First-principles data

formula & symmetry & case & method & remark & result & experiment \\
\hline
face-centered cubic Ti & - & (001)-oriented surface, 14.2 Å film & DFT-r2SCAN & - & density of states within about 0.2 eV of the Fermi energy 1.837 states/eV per atom & - \\
Fe3Sn & P63/mmc & - & DFT-r2SCAN & - & density of states within about 0.2 eV of the Fermi energy 0.544 states/eV per atom; degree of spin polarisation around EF -27.64 %; max. atomic spin moment ms 2.636 μ_B & ordered moment 2.2 μB (for Fe, saturation magnetisation) \\
arsenolamprite (As) & - & - & r2SCAN+D3(BJ) & - & density of states within about 0.2 eV of the Fermi energy 0.013 states/eV per atom & - \\
RuNi & P4/mmm & (110)-oriented surface, 10.9 Å film & DFT-PBEsol & - & density of states within about 0.2 eV of the Fermi energy 1.502 states/eV per atom & - \\
FeNiB & Ima2 & (010) surface, 5.0 Å film & DFT-PBEsol & - & density of states within about 0.2 eV of the Fermi energy 0.855 states/eV per atom; degree of spin polarisation around EF -60.22 %; max. atomic spin moment ms 2.492 μ_B & - \\
CoCu3 & Pm-3m & (111)-oriented surface, 4.1 Å film & DFT-PBE & - & density of states within about 0.2 eV of the Fermi energy 1.134 states/eV per atom; degree of spin polarisation around EF -71.25 %; max. atomic spin moment ms 1.561 μ_B & - \\
L11 PtCu & - & (10-10)-oriented surface, 3.9 Å film & DFT (LDA) & - & density of states within about 0.2 eV of the Fermi energy 0.820 states/eV per atom & - \\
Al & - & slab model of the (001) surface, about 10 Å thick, with Ag for the outermost Al & PBEsol+SOC & doubtful & density of states within about 0.2 eV of the Fermi energy 0.465 states/eV per atom & - \\
NbSiAs & P4/nmm & (100)-oriented surface, 8.7 Å film & DFT (LDA) & - & density of states within about 0.2 eV of the Fermi energy 0.497 states/eV per atom & - \\
Pt2Ga3 & - & slab model of the (0001) surface, about 10 Å thick, with Al for the outermost Ga & RPBE & - & density of states within about 0.2 eV of the Fermi energy 0.191 states/eV per atom & - \\
VReSi4 & C2/m & (100)-oriented surface, 11.5 Å film & DFT-r2SCAN & - & density of states within about 0.2 eV of the Fermi energy 0.435 states/eV per atom & - \\
Fe3Co2Ni & Cmmm & (010)-oriented surface, 17.5 Å film & r2SCAN+rVV10 & - & density of states within about 0.2 eV of the Fermi energy 0.748 states/eV per atom; degree of spin polarisation around EF -65.21 %; max. atomic spin moment ms 3.151 μ_B & - \\
B2 TiRu & Pm-3m & - & DFT-r2SCAN & - & density of states within about 0.2 eV of the Fermi energy 0.232 states/eV per atom; mean Fermi speed 6.952 10⁵ m/s & - \\
HfSTe & P3m1 & - & LDA+SOC & - & density of states within about 0.2 eV of the Fermi energy 0.247 states/eV per atom; mean Fermi speed 3.851 10⁵ m/s & - \\
AuCuSn2 & - & slab model of the (10-10) surface, about 7 Å thick & RPBE+D3 & doubtful & density of states within about 0.2 eV of the Fermi energy 0.535 states/eV per atom & - \\
PtNiAl3 & P3m1 & (11-20)-oriented surface, 6.2 Å film & DFT-r2SCAN & - & density of states within about 0.2 eV of the Fermi energy 0.357 states/eV per atom & - \\
Pd2LiBi & Fm-3m & - & DFT-PBEsol & - & density of states within about 0.2 eV of the Fermi energy 0.446 states/eV per atom; mean Fermi speed 6.680 10⁵ m/s & - \\
MnP-type PtGe & - & (001)-oriented surface, 6.1 Å film & DFT-r2SCAN & - & density of states within about 0.2 eV of the Fermi energy 0.462 states/eV per atom & - \\
C54 TiSi2 & - & (010)-oriented surface, 6.1 Å film & DFT (LDA) & - & density of states within about 0.2 eV of the Fermi energy 0.621 states/eV per atom & - \\
CoPtSi2 & Pmn21 & (100)-oriented surface, 10.3 Å film & DFT-PBEsol & - & density of states within about 0.2 eV of the Fermi energy 0.381 states/eV per atom & - \\
TaPbSe2 & P-6m2 & - & r2SCAN+rVV10 & - & density of states within about 0.2 eV of the Fermi energy 0.386 states/eV per atom; mean Fermi speed 5.505 10⁵ m/s & - \\
MnFeTe2 & P-4m2 & two-dimensional structure, 2 layers & DFT (LDA) & - & density of states within about 0.2 eV of the Fermi energy 0.522 states/eV per atom; degree of spin polarisation around EF 49.83 %; max. atomic spin moment ms 2.445 μ_B & - \\
Ta & - & slab model of the (001) surface, about 13 Å thick, with In for the outermost Ta & DFT-PBE & - & density of states within about 0.2 eV of the Fermi energy 0.739 states/eV per atom & - \\
Cu3Se2 & P-421m & (100) surface, 6.2 Å film & DFT-PBE & - & density of states within about 0.2 eV of the Fermi energy 0.731 states/eV per atom & - \\